Computed values

At the PET-OMat-S (machine-learned potential) level, In3Pt2Sc (R3m) shows a formation energy from the elements of -0.7 eV per atom.
According to DFT-r2SCAN, Ni4PtCo4Fe3 (Pmm2) (remark: doubtful: it includes the strain energy of another functional's geometry) has a formation energy from the elements of -0.1 eV per atom.
At the rev-vdW-DF2 level, PtTaTe4 (C2/m) shows a formation energy from the elements of -0.2 eV per atom.
According to DFT-r2SCAN, Cd2SnO4 (Fd-3m) (remark: doubtful: it includes the strain energy of another functional's geometry) has a formation energy from the elements of -1.4 eV per atom.
At the rev-vdW-DF2 level, Co3PdGeSi3 (Pm) (remark: doubtful: it includes the strain energy of another functional's geometry) shows a formation energy from the elements of -0.5 eV per atom.
At the rSCAN level, SnSi7 (R3m) (remark: doubtful: it includes the strain energy of another functional's geometry) shows a formation energy from the elements of 0.1 eV per atom.
According to DFT-PBE, BAlPSb (Pmm2) has a formation energy from the elements of 0.1 eV per atom.
At the PET-OMat-S (machine-learned potential) level, AlScGa2N4 (R3m) shows a formation energy from the elements of -0.8 eV per atom.
According to DFT-PBE, BiLiO2 (P6_3/mmc) has a formation energy from the elements of -1.3 eV per atom.
At the DFT (LDA) level, Cs3RbCl4 (Cmmm) (remark: doubtful: it includes the strain energy of another functional's geometry) shows a formation energy from the elements of -2.1 eV per atom.
At the DFT-PBE level, In2AuPtGe2 (R-3m) shows a formation energy from the elements of -0.2 eV per atom.
At the DFT-PBE level, Heusler Ru2TaAl shows a formation energy from the elements of -0.7 eV per atom.
According to DFT-PBEsol, TaSnS2 (P63/mmc) has a formation energy from the elements of -0.9 eV per atom.
According to DFT (LDA), SnCd4S6 (Cc) (remark: doubtful: it includes the strain energy of another functional's geometry) has a formation energy from the elements of -0.6 eV per atom.
According to DFT (LDA), Zn3MgO4 (Pm-3m) has a formation energy from the elements of -2.0 eV per atom.
According to MACE-MPA-0 (machine-learned potential), Zn6S4TeSe (R3) has a formation energy from the elements of -0.7 eV per atom.
According to DFT-PBE, In2ZnLa2Li (P-6m2) has a formation energy from the elements of -0.4 eV per atom.
According to DFT-r2SCAN, a two-dimensional (2D) nanosheet of Ge2SSe3 (remark: doubtful: it includes the strain energy of another functional's geometry) has a formation energy from the elements of -0.2 eV per atom.
At the DFT-PBE level, AlInYSb3 (I4mm) shows a formation energy from the elements of -0.3 eV per atom.
At the MACE-MPA-0 (machine-learned potential) level, Zn3CdS4 (Amm2) shows a formation energy from the elements of -0.8 eV per atom.
At the DFT-PBEsol level, PtCu2 (R32) shows a formation energy from the elements of -0.1 eV per atom.
According to RPBE, Nb6TaN7 (P-6m2) (remark: doubtful: it includes the strain energy of another functional's geometry) has a formation energy from the elements of -1.2 eV per atom.
At the TPSS level, Ge8S3Se5 (P2/m) (remark: doubtful: it includes the strain energy of another functional's geometry) shows a formation energy from the elements of -0.2 eV per atom.
According to DFT-PBE, Ni2Pt3MnFe2 (Pmmm) (remark: doubtful: it includes the strain energy of another functional's geometry) has a formation energy from the elements of -0.2 eV per atom.
At the DFT-r2SCAN level, CuSn8Sb (C222) (remark: doubtful: it includes the strain energy of another functional's geometry) shows a formation energy from the elements of 0.2 eV per atom.
According to DFT (LDA), VWS4 (P-6m2) (remark: doubtful: it includes the strain energy of another functional's geometry) has a formation energy from the elements of -1.0 eV per atom.
At the DFT-PBEsol level, AlIn2As2Sb (P3m1) shows a formation energy from the elements of -0.2 eV per atom.
At the DFT-r2SCAN level, YNbCS (R3m) shows a formation energy from the elements of -1.2 eV per atom.
At the PW91 level, HfVN2F2 (Pm) (remark: doubtful: it includes the strain energy of another functional's geometry) shows a formation energy from the elements of -2.0 eV per atom.
At the DFT-PBEsol level, hexagonal GaN shows a formation energy from the elements of -0.6 eV per atom. Experiment gives it a formation enthalpy of -130 kJ/mol (a quantity whose measured values have been debated).
At the DFT-PBEsol level, CuCoFe2 (Pmmm) shows a formation energy from the elements of 0.1 eV per atom.
At the DFT-r2SCAN level, TiGeC2 (P6_3mc) (remark: doubtful: it includes the strain energy of another functional's geometry) shows a formation energy from the elements of 0.1 eV per atom.